wurtz-stannite Cu$_{2}$MgSiSe$_{4}$
functional: DFT-HSE06
calculated bandgap: 2.11 eV

tetragonal Hf$_{4}$N$_{5}$ (#87), $\mathrm{Fe_{i}}$ center
functional: DFT-r2SCAN
Fe binding energy (one added atom): -0.35 eV
volume change on inserting one Fe atom: -1.6 Å3
Δμ$_{tot}$ of the cell upon incorporation of a single Fe atom: 3.66 μ_B

rhombohedral Cu$_{6}$Ge (#166), (01$\bar{1}$2) slab
functional: DFT-r2SCAN
vacuum work function: 4.44 eV

Ba2YInSe5 (Cmc21)
functional: r²SCAN+rVV10
net magnetic moment μ: 0.00 μ_B/atom

monoclinic Rb$_{2}$GeSe$_{3}$ (#12)
functional: DFT-r2SCAN
ρ$_{calc}$: 3.81 g/cm3
decomposition energy (negative if stable): -24 meV atom⁻¹
crystal binding energy relative to isolated atoms: 3.19 eV per atom

rhombohedral Cs$_{2}$TiTe$_{3}$O$_{12}$ (#166)
functional: DD-RSH-CAM with spin-orbit coupling
calculated bandgap: 4.86 eV

rhombohedral CdGaAsS (#160)
functional: r²SCAN+rVV10
conduction-band density of states effective mass: 0.08 m₀
DOS effective mass m$_{d}$* for holes: 1.01 m₀
minimum CB to CB+1 separation ΔE$_{min}$ around the CBM: 1.05 eV
electron effective mass in the lightest direction: 0.08 m₀
largest principal value of the conduction-band effective mass tensor: 0.12 m₀
abs(E$_{c}$↑ − E$_{c}$↓): 0.00 eV

chalcopyrite CuGaTe$_{2}$ (#122)
functional: DFT-HSE06
N$_{v}$*K* for holes (HSE06): 1.3
HSE06 hole effective mass along the lightest direction: 0.38 m₀
largest principal hole effective mass (HSE06): 0.40 m₀
minimum vertical separation between the two highest valence bands near the VBM (HSE06): 0.02 eV
assured hole Fermi surface complexity factor (HSE06): 1.3
assured DOS mass m$_{d}$* for holes from HSE06: 0.48 m₀

YZrN2 (R-3m), dilute Cu solute
functional: DFT-r2SCAN
dissolution energy of copper: 1.66 eV
Cu solution enthalpy at saturation: 1.66 eV
Cu impurity relaxation volume Ω$_{rel}$: -3.2 Å3
heat of solution at saturation minus that from the element: 0.00 eV

monoclinic Sr$_{3}$Ga$_{2}$O$_{6}$ (#4), (301) slab
functional: DFT-r2SCAN
remark: perhaps lowered by a distortion
surface energy σ: 0.80 J m-2

cubic SrSnO$_{3}$, (100) slab
functional: DD-RSH-CAM, as a correction to r²SCAN
remark: from the mean of two faces 0.8 eV apart
electron affinity χ calculated with DD-RSH-CAM: 1.92 eV
DD-RSH-CAM ionization potential of the most stable surface: 6.58 eV
measured: SrSnO3 (Pnma): ionisation energy 7.923 eV (film, 11 nm, in situ UPS)

tetragonal ReAl (#129)
functional: RPA on RPBE's orbitals, for r²SCAN's lowest face
RPA surface energy: 1.96 J m-2